Computed values

- AgNi2GaF8 (space group Cmmm), neutral Ni vacancy, 24-atom cell: r2SCAN meta-GGA maximum local spin moment 1.809 μB
- intermetallic Mo2IrRh (space group Pmm2, orthorhombic): r2SCAN+SOC near-Fermi-level density of states (DOS, window half-width ≈ 0.4 eV) 0.743 states/eV per atom
- dibarium stannate (Ba2SnO4) (space group Ama2, orthorhombic): rigid-ion Morse (force field) (remark: doubtful: it relaxed to a cell whose proportions differ from the given one's by over 8%) ΘD (elastic) 216.9 K
- Ba3V2O8 (space group R-3m), Na substituting for Ba (6-fold site), 1 in 6: ωB97X calculated widest band gap in the vicinity of the Fermi level 4.911 eV, calculated energy gap between occupied and unoccupied states 0.000 eV, net spin magnetization integrated over the cell 1 μB, maximum local spin moment 0.357 μB; vs measured: undoped Ba3V2O8 (R-3m): band gap = 3.8 eV (powder, diffuse reflectance)
- molybdenum ruthenium iridium oxide MoRuIrO6 (space group P3m1, trigonal), neutral hydrogen interstitial defect (H_i), 36-atom cell: DFT-LDA near-Fermi-level density of states (DOS, window half-width ≈ 0.4 eV) 0.367 states/eV per atom, spin polarization around the Fermi energy -4.24 %, net spin magnetization integrated over the cell 7.392 μB, maximum local spin moment 1.495 μB
- intermetallic RhCo4(110) (space group I4/mmm, tetragonal), 3.6 Å film: r2SCAN meta-GGA surface energy 2.33 J/m2
- Mo2Se3Te (space group C2/m), sheet, 2 layers: r2SCAN+D3(BJ) cleaving energy 0.47 J/m2
- intermetallic Y5Cu4Al (space group P4/mmm, tetragonal): PET-OMat-S (machine-learned potential) bulk modulus B 67 GPa